Q: What does GGA-PBEsol give for monoclinic ordered SrMo0.5W0.5O3 in C2/m, monoclinic?
A: The D_calc is 7.362 g/cm³, the unit-cell parameter a is 9.702 Å, the length of lattice vector b is 5.599 Å, the lattice parameter c is 5.607 Å, the conventional unit cell angle β is 125.3 degrees and the Mo–neighbour distance averaged over the 6 closest atoms is 1.998 Å.

Q: What does HSE give for tetragonal ordered CaMgSi0.75Ge0.25 in I4mm, tetragonal?
A: The D_calc is 2.446 g/cm³, the mean nearest-neighbor separation is 2.876 Å, the unit-cell parameter a is 6.203 Å, the lattice parameter c is 14.63 Å, the Ge–neighbour distance averaged over the 9 closest atoms is 3.007 Å and the Si–neighbour distance averaged over the 9 closest atoms is 3.001 Å.

Q: What does GGA-PBEsol give for tetragonal FeGa3 (iron trigallide) in P42/mnm, tetragonal?
A: The D_calc is 7.146 g/cm³, the mean nearest-neighbor separation is 2.349 Å, the unit-cell parameter a is 6.175 Å, the lattice parameter c is 6.460 Å and the Fe–neighbour distance averaged over the 9 closest atoms is 2.439 Å.
When it is measured, a = 6.267, c = 6.56 Å (tetragonal, powder XRD).

Task: estimate the r2SCAN+D3(BJ) result for orthorhombic SbAs3 in Fdd2, orthorhombic.
Answer: D_calc 6.105 g/cm³, mean nearest-neighbor separation 2.524 Å, unit-cell parameter a 7.673 Å, length of lattice vector b 11.29 Å, lattice parameter c 8.705 Å and Sb–neighbour distance averaged over the 6 closest atoms 2.912 Å

Task: estimate the r²SCAN result for orthorhombic AgCuGa2Se4 in Amm2, orthorhombic.
Answer: D_calc 5.577 g/cm³, mean nearest-neighbor separation 2.444 Å, unit-cell parameter a 3.950 Å, length of lattice vector b 7.967 Å, lattice parameter c 11.86 Å and Ga–neighbour distance averaged over the 4 closest atoms 2.448 Å

Q: What does r²SCAN give for triclinic ordered Na0.75Li0.25H3Si2O6 in P1, triclinic?
A: The D_calc is 2.280 g/cm³, the mean nearest-neighbor separation is 1.398 Å, the unit-cell parameter a is 7.076 Å, the length of lattice vector b is 8.619 Å, the lattice parameter c is 9.761 Å and the Na–neighbour distance averaged over the 5 closest atoms is 2.368 Å.

Q: What does GGA-PBEsol give for monoclinic Sn2Ge4Te5S in Pm, monoclinic?
A: The D_calc is 6.091 g/cm³, the mean nearest-neighbor separation is 2.699 Å, the unit-cell parameter a is 6.265 Å, the length of lattice vector b is 4.070 Å, the lattice parameter c is 12.91 Å and the conventional unit cell angle β is 97.10 degrees.

Q: What does HSE give for Cs2PtIClBr2 in Pm?
A: The D_calc is 4.215 g/cm³, the mean nearest-neighbor separation is 2.770 Å, the unit-cell parameter a is 7.885 Å, the length of lattice vector b is 4.982 Å, the lattice parameter c is 7.891 Å and the conventional unit cell angle β is 95.72 degrees.

Q: What does r²SCAN give for tetragonal Zr4CuGa in P4/mcc, tetragonal?
A: The D_calc is 6.975 g/cm³, the mean nearest-neighbor separation is 2.770 Å, the unit-cell parameter a is 6.716 Å, the lattice parameter c is 5.259 Å and the Cu–neighbour distance averaged over the 10 closest atoms is 2.798 Å.

Task: estimate the r²SCAN result for monoclinic Sn2GeSi2C in Cm, monoclinic.
Answer: D_calc 5.041 g/cm³, mean nearest-neighbor separation 2.230 Å, unit-cell parameter a 13.08 Å, length of lattice vector b 3.790 Å, lattice parameter c 5.543 Å and conventional unit cell angle β 114.9 degrees

Q: What does r²SCAN give for tetragonal Ac4Cd4As3PO4 in I4mm, tetragonal?
A: The D_calc is 7.922 g/cm³, the mean nearest-neighbor separation is 2.608 Å, the unit-cell parameter a is 6.091 Å, the lattice parameter c is 18.96 Å, the P–neighbour distance averaged over the 4 closest atoms is 2.705 Å and the As–neighbour distance averaged over the 4 closest atoms is 2.770 Å.

Task: estimate the HSE06+D3 result for monoclinic PdPtGe2S8 in C2/m, monoclinic.
Answer: D_calc 5.030 g/cm³, mean nearest-neighbor separation 2.360 Å, unit-cell parameter a 11.32 Å, length of lattice vector b 6.900 Å, lattice parameter c 8.120 Å and conventional unit cell angle β 132.9 degrees

Q: What does r²SCAN give for cubic Mg4Zr4PdAu3In4 in P-43m, cubic?
A: The D_calc is 8.407 g/cm³, the mean nearest-neighbor separation is 2.949 Å, the unit-cell parameter a is 6.838 Å, the Pd–neighbour distance averaged over the 8 closest atoms is 2.941 Å and the Au–neighbour distance averaged over the 8 closest atoms is 2.968 Å.

Task: estimate the GGA-PBEsol result for tetragonal ordered Mg0.5Zn0.5GeP2 in I-4, tetragonal.
Answer: D_calc 3.577 g/cm³, mean nearest-neighbor separation 2.356 Å, unit-cell parameter a 5.569 Å, lattice parameter c 10.74 Å and Ge–neighbour distance averaged over the 4 closest atoms 2.334 Å

Q: What does r²SCAN give for Cu4GaFe3S8 in C2 (remark: not the ground state)?
A: The D_calc is 4.231 g/cm³, the mean nearest-neighbor separation is 2.274 Å, the unit-cell parameter a is 7.470 Å, the length of lattice vector b is 10.53 Å, the lattice parameter c is 7.465 Å and the conventional unit cell angle β is 90.06 degrees.

Task: estimate the HSE result for Mg4W3TeO16 in C2.
Answer: D_calc 6.523 g/cm³, mean nearest-neighbor separation 1.881 Å, unit-cell parameter a 9.378 Å, length of lattice vector b 11.33 Å, lattice parameter c 6.741 Å and conventional unit cell angle β 132.8 degrees